Computed values

KLiCdO2 (P3m1) by PBEsol (remark: without LO-TO splitting) -> highest zone-center phonon frequency 499 cm-1
C2ClNO (P-1), under an applied pressure of 1.5 GPa by r2SCAN+D3(BJ) (remark: without LO-TO splitting) -> highest zone-center phonon frequency 2308 cm-1
SrF2 (P-62m), on the lattice of BaF2 by PBEsol (remark: without LO-TO splitting) -> highest zone-center phonon frequency 291 cm-1; vs experimental value: unstrained SrF2 (fluorite, Fm-3m): highest zone-centre phonon = 383 cm⁻¹ (300 K)
rutile-type IrO2, uniaxial strain ∥ [100]: +2% by HISS+SOC (remark: without LO-TO splitting) -> highest zone-center phonon frequency 811 cm-1; vs experimental value: unstrained IrO2 (rutile, P42/mnm): highest zone-centre phonon = 752 cm⁻¹ (Raman scattering)
AlW4 (I4/m) by r²SCAN (remark: without LO-TO splitting) -> highest zone-center phonon frequency 317 cm-1
tetragonal SrTiO3, +2% [100] uniaxial strain, lateral dimensions fixed by r²SCAN (remark: without LO-TO splitting) -> highest zone-center phonon frequency 815 cm-1; vs experimental value: unstrained SrTiO3 (cubic perovskite, Pm-3m): highest zone-centre phonon = 546.1 cm⁻¹ (single crystal, 300 K, FTIR reflectivity)
La2WN4 (Fddd) by r2SCAN+D3(BJ) (remark: without LO-TO splitting) -> highest zone-center phonon frequency 919 cm-1
Na3TaSSe3 (R3m), at the lattice parameters of Ag3TaSSe3 by PBEsol (remark: without LO-TO splitting) -> highest zone-center phonon frequency 424 cm-1
Au2P2TeSe3 (P1) by r2SCAN+D3(BJ) (remark: without LO-TO splitting) -> highest zone-center phonon frequency 483 cm-1
CaCu4Cd (F-43m) by r²SCAN (remark: without LO-TO splitting) -> highest zone-center phonon frequency 247 cm-1
C (Fd-3m), -2.4% uniaxial strain along [111] by r2SCAN+D4 (remark: without LO-TO splitting) -> highest zone-center phonon frequency 1403 cm-1; vs experimental value: unstrained C (diamond, Fd-3m): highest zone-centre phonon = 1332 cm⁻¹ (single crystal, Raman)
TiV2Ga3 (Cmmm) by PET-OMAD-S (machine-learned potential) (remark: without LO-TO splitting) -> highest zone-center phonon frequency 306 cm-1
SrLaZn2Sb2 (P-3m1) by PBEsol (remark: without LO-TO splitting) -> highest zone-center phonon frequency 197 cm-1
hexagonal LiIO3, +1.6% (0001) biaxial strain, out-of-plane dimension fixed by PET-OMAD-S+D3(BJ) (machine-learned potential) (remark: without LO-TO splitting) -> highest zone-center phonon frequency 729 cm-1; vs experimental value: unstrained LiIO3 (P63): highest zone-centre phonon = 848 cm⁻¹ (single crystal, E1 polar mode, Raman)
SrCo2P2 (P3_221), at the lattice parameters of SrIr2P2 by r²SCAN (remark: without LO-TO splitting) -> highest zone-center phonon frequency 341 cm-1
PtAg3 (Pm-3m), biaxial ε∥ = +1%, (111) plane by PET-OMAD-S (machine-learned potential) (remark: without LO-TO splitting) -> highest zone-center phonon frequency 183 cm-1